Computed values

According to optB88-vdW, orthorhombic molybdenum borocarbide (Cmcm, No. 63) has a longitudinal elastic wave velocity of 8.05 km s⁻¹, a vT of 4.58 km s⁻¹ and a Debye temperature of 690 K. Experimentally, it has a Debye temperature of 529 K (orthorhombic, calorimetric, counted per Mo atom only).

At the rev-vdW-DF2 level, C16 Zr2Ni shows a longitudinal elastic wave velocity of 4.57 km s⁻¹, a vT of 1.71 km s⁻¹ and a Debye temperature of 216 K. Experimentally, Zr2Ni (I4/mcm) has a longitudinal speed of sound of 4.3 km/s (tetragonal CuAl2-type, 300 K, ultrasonic sound velocity), a transverse speed of sound of 1.801 km/s (tetragonal CuAl2-type, 300 K, ultrasonic sound velocity) and a Debye temperature of 221 K (calorimetric, ac calorimetry).

At the RPBE level, skutterudite iridium triantimonide shows a longitudinal elastic wave velocity of 4.38 km s⁻¹, a vT of 2.56 km s⁻¹ and a Debye temperature of 284 K. When it is measured, the longitudinal speed of sound is 4675 m/s (skutterudite, 298 K, ultrasonic), the transverse speed of sound is 2717 m/s (skutterudite, 298 K, ultrasonic) and the Debye temperature is 303 K (skutterudite).

At the rev-vdW-DF2 level, α-bismuth oxide shows a longitudinal elastic wave velocity of 3.37 km s⁻¹, a vT of 1.85 km s⁻¹ and a Debye temperature of 237 K. As measured, Bi2O3 (P21/c) has a Debye temperature of 316 K (α).

According to rev-vdW-DF2, orthorhombic dicalcium cuprate (Immm, No. 71) has a longitudinal elastic wave velocity of 6.98 km s⁻¹, a vT of 3.96 km s⁻¹ and a Debye temperature of 554 K. In the lab, it shows a Debye temperature of 513 K (polycrystal, calorimetric, heat capacity fit).

At the rev-vdW-DF2 level, hexagonal DyCuGe (P63mc, No. 186) shows a longitudinal elastic wave velocity of 4.41 km s⁻¹, a vT of 2.57 km s⁻¹ and a Debye temperature of 318 K.

According to DFT-LDA, aluminum has a longitudinal elastic wave velocity of 6.77 km s⁻¹, a vT of 3.43 km s⁻¹ and a Debye temperature of 456 K. In the lab, Al (Fm-3m) shows a longitudinal speed of sound of 6.32 km/s (at 5 MHz), a transverse speed of sound of 3.04 km/s (approximate) and a Debye temperature of 390 K (fcc, 298 K).

At the r2SCAN+rVV10 level, AuCu3-type YbIn3 shows a longitudinal elastic wave velocity of 3.41 km s⁻¹, a vT of 2.01 km s⁻¹ and a Debye temperature of 230 K.

According to AM05, tetragonal thallium monoselenide (I4/mcm, No. 140) has a longitudinal elastic wave velocity of 2.14 km s⁻¹, a vT of 1.15 km s⁻¹ and a Debye temperature of 124 K. In experiments on it, the Debye temperature is 180 K (tetragonal).

At the optB88-vdW level, Ni3S2 (R32) shows a longitudinal elastic wave velocity of 5.81 km s⁻¹, a vT of 3.03 km s⁻¹ and a Debye temperature of 422 K.

According to r2SCAN+rVV10, tetragonal zinc phosphide has a longitudinal elastic wave velocity of 5.22 km s⁻¹, a vT of 2.88 km s⁻¹ and a Debye temperature of 363 K. Measurements on it find a longitudinal speed of sound of 5290 m/s, or 5.29 km/s (polycrystal, ultrasonic), a transverse speed of sound of 2501 m/s (polycrystal, ultrasonic) and a Debye temperature of 320 K (tetragonal).

At the vdW-DF3-opt2 level, orthorhombic zinc monoantimonide (Pbca, No. 61) shows a longitudinal elastic wave velocity of 3.77 km s⁻¹, a vT of 2.16 km s⁻¹ and a Debye temperature of 244 K. Experimentally, it has a longitudinal speed of sound of 4.088 km/s (polycrystal, 295 K, ultrasonic pulse-echo), a transverse speed of sound of 2.25 km/s (at room temperature, from ultrasonic elastic constants) and a Debye temperature of 248 K (orthorhombic ZnSb, single crystal, calorimetric, heat capacity).

According to RPBE, hexagonal EuIn2As2 (P63/mmc, No. 194) has a longitudinal elastic wave velocity of 3.48 km s⁻¹, a vT of 2.05 km s⁻¹ and a Debye temperature of 218 K.

At the optB86b-vdW level, L12 ZrRh3 shows a longitudinal elastic wave velocity of 5.94 km s⁻¹, a vT of 3.30 km s⁻¹ and a Debye temperature of 440 K. As measured, it has a Debye temperature of 436 K (calorimetric).

According to DFT (PBEsol), rock-salt samarium monotelluride (4f electrons in the valence) has a longitudinal elastic wave velocity of 3.27 km s⁻¹, a vT of 1.91 km s⁻¹ and a Debye temperature of 188 K. As measured, it has a Debye temperature of 151 K (NaCl type, 298 K, diffraction, X-ray Debye-Waller factors).

According to MS2, rhombohedral Sb (R-3m) has a longitudinal elastic wave velocity of 3.71 km s⁻¹, a vT of 2.22 km s⁻¹ and a Debye temperature of 224 K. Experimentally, it has a longitudinal speed of sound of 3.14 km/s (298 K), a transverse speed of sound of 1800 m/s (295 K) and a Debye temperature of 211 K (low-temperature value).